{"compound": "CuPt-ordered Ga2AsSb", "space_group": "R3m", "method": "DFT-PBE", "density of states within about 0.4 eV of the Fermi level [states/eV per atom]": 0.037}
{"compound": "rhombohedral Bi", "space_group": "R-3m", "system": "(11-20) surface, 4.6 Å film", "method": "r2SCAN+rVV10", "work function [eV]": 4.16, "experimental value": "Bi (rhombohedral, R-3m): work function 4.34 eV"}
{"compound": "Cd3GeS4", "space_group": "R3m, No. 160", "method": "DFT-PBEsol", "density [g/cm³]": 5.645, "mean distance to the nearest neighbour [Å]": 2.564, "lattice constant a [Å]": 7.629, "lattice constant c [Å]": 9.421, "mean distance from Ge to its 6 nearest neighbours [Å]": 2.707, "mean distance from Cd to its 6 nearest neighbours [Å]": 2.711}
{"compound": "rhombohedral barium metatitanate", "system": "+1.2% biaxial strain in the (0001) plane", "method": "DFT-PBE", "calculated widest gap near the Fermi level [eV]": 2.599, "calculated gap between filled and empty levels [eV]": 2.599, "experimental value": "unstrained BaTiO3 (P4mm): band gap 3.1 eV (powder, diffuse reflectance)"}
{"compound": "WNi4", "space_group": "I4/m", "method": "MACE-MPA-0 (machine-learned potential)", "energy of formation [eV/atom]": -0.11}
{"compound": "Lu4AlNbO10", "space_group": "Cc, No. 9", "system": "neutral O vacancy (site 5 of 10), 32-atom host supercell, chemical potentials taken from the elemental phases", "method": "SevenNet-l3i5 (machine-learned potential)", "defect formation energy [eV]": 5.98}
{"compound": "Sb4SSeTe4", "space_group": "Pm, No. 6", "method": "PBE+D3(BJ)", "energy of formation [eV/atom]": -0.17}
{"compound": "NiFe", "space_group": "C2/m, No. 12", "system": "(100) facet, thickness t = 12.3 Å", "method": "EAM (force field)", "surface energy [J/m2]": 1.55}